DFT results

Task: estimate the r2SCAN+U result for FeO(OH) (iron(III) oxyhydroxide) in Pnma.
Answer: calculated minimum vertical gap between the valence and conduction bands 2.78 eV

Task: estimate the r²SCAN result for NaIO4 (sodium metaperiodate) in P2/c.
Answer: calculated minimum vertical gap between the valence and conduction bands 1.97 eV

Task: estimate the HSE06 result for Na2Bi2Sc3F17 in P-1.
Answer: calculated minimum vertical gap between the valence and conduction bands 6.57 eV

Q: What does HSE06 give for Ba3Cd2Sb2Te2 in P-3m1?
A: The calculated minimum vertical gap between the valence and conduction bands is 0.77 eV.

Task: estimate the HSE06 result for NaCaLaF6 in P3.
Answer: calculated minimum vertical gap between the valence and conduction bands 9.56 eV, calculated density 4.33 g/cc and E_compound − E_competing phases 7 meV per atom

Q: What does r2SCAN+U+rVV10 give for Mn2O3 (manganic oxide) in C2/c?
A: The calculated minimum vertical gap between the valence and conduction bands is 0.91 eV.
When Mn2O3 (ζ, perovskite, P-1) is measured, the band gap is 0.45 eV (direct).

Task: estimate the HSEsol result for Rb2SnAs2 in Ibam.
Answer: calculated minimum vertical gap between the valence and conduction bands 1.80 eV, calculated density 4.09 g/cc and E_compound − E_competing phases -27 meV per atom

Task: estimate the r2SCAN+U result for MnVF5 in C2/m.
Answer: calculated minimum vertical gap between the valence and conduction bands 1.78 eV

Task: estimate the HSE06 result for ThSiO4 in I41/amd.
Answer: calculated minimum vertical gap between the valence and conduction bands 7.09 eV, calculated density 6.69 g/cc and E_compound − E_competing phases -16 meV per atom
In the lab, it shows a density of 6630 kg/m³ (thorite).

Task: estimate the r2SCANh result for Zn2GaPN4 in I-42m.
Answer: calculated minimum vertical gap between the valence and conduction bands 3.59 eV, calculated density 5.68 g/cc and E_compound − E_competing phases 23 meV per atom

Task: estimate the r2SCAN+U result for FeB3O6 in P63/m.
Answer: calculated minimum vertical gap between the valence and conduction bands 2.27 eV

Q: What does r²SCAN give for CdInAsS in R3m?
A: The calculated minimum vertical gap between the valence and conduction bands is 0.49 eV.

Q: What does HSE06 give for spinel trihafnium tetranitride?
A: The calculated minimum vertical gap between the valence and conduction bands is 2.10 eV.
When Hf3N4 (cubic (c-Hf3N4), I-43d) is measured, the band gap is 1.8 eV.

Task: estimate the HSE06 result for NaBaAlF6 in P42/mmc.
Answer: calculated minimum vertical gap between the valence and conduction bands 9.60 eV

Task: estimate the HSE06 result for CaAl2ThO6 in R32.
Answer: calculated minimum vertical gap between the valence and conduction bands 6.76 eV and calculated density 6.75 g/cc

Task: estimate the r2SCAN+rVV10 result for Eu2PO3N in C2/m.
Answer: calculated minimum vertical gap between the valence and conduction bands 0.92 eV

Q: What does HSEsol give for BaSrI4 in Pca21?
A: The calculated minimum vertical gap between the valence and conduction bands is 4.82 eV and the calculated density is 4.70 g/cc.

Q: What does r2SCAN+U give for Tl2Cr3F9 in P1?
A: The calculated minimum vertical gap between the valence and conduction bands is 1.21 eV.

Q: What does HSE06 give for NaInS2 in R-3m?
A: The calculated minimum vertical gap between the valence and conduction bands is 3.04 eV.

Task: estimate the HSE06 result for SiO2 (silicon(IV) oxide) in R-3.
Answer: calculated minimum vertical gap between the valence and conduction bands 7.57 eV
Experiment gives SiO2 (P42/mnm) an optical gap of 8.75 eV (single crystal, 290 K, optical absorption threshold).

Q: What does HSE06 give for PdCl2 in R-3m?
A: The calculated minimum vertical gap between the valence and conduction bands is 2.50 eV.

Task: estimate the HSE06 result for NaH4BO4 (sodium tetrahydroxoborate) in I41/a.
Answer: calculated minimum vertical gap between the valence and conduction bands 7.60 eV

Q: What does PBE give for FeCl2 (iron dichloride) in C2221?
A: The calculated minimum vertical gap between the valence and conduction bands is 0.22 eV.

Q: What does HSE06 give for Tl3YBr6 in P21/c?
A: The calculated minimum vertical gap between the valence and conduction bands is 4.20 eV.

Task: estimate the HSE06 result for CsCu5Se3 in Pmma.
Answer: calculated minimum vertical gap between the valence and conduction bands 1.07 eV, calculated density 5.93 g/cc and E_compound − E_competing phases -10 meV per atom
Experiment gives it a band gap of 1.4 eV (optical absorption).

Q: What does PBE give for KIrSe2 in R-3m?
A: The calculated minimum vertical gap between the valence and conduction bands is 1.07 eV.

Q: What does HSE06 give for YThTeBr5 in Pm?
A: The calculated minimum vertical gap between the valence and conduction bands is 2.69 eV.

Task: estimate the PBE0 result for Lu4B2O9 in P21/c.
Answer: calculated minimum vertical gap between the valence and conduction bands 7.33 eV, calculated density 8.43 g/cc and E_compound − E_competing phases 30 meV per atom

Task: estimate the HSE06 result for HgCdO2 in Cmcm.
Answer: calculated minimum vertical gap between the valence and conduction bands 1.71 eV

Task: estimate the r2SCAN+U result for CoF3 (cobaltic fluoride) in C2/c.
Answer: calculated minimum vertical gap between the valence and conduction bands 2.51 eV

Task: estimate the HSE06 result for CsLiWO4 (lithium cesium tungstate) in F-43m.
Answer: calculated minimum vertical gap between the valence and conduction bands 5.96 eV, calculated density 4.24 g/cc and E_compound − E_competing phases -31 meV per atom

Task: estimate the HSE06 result for LiLuS2 in R-3m.
Answer: calculated minimum vertical gap between the valence and conduction bands 4.23 eV, calculated density 5.25 g/cc and E_compound − E_competing phases -64 meV per atom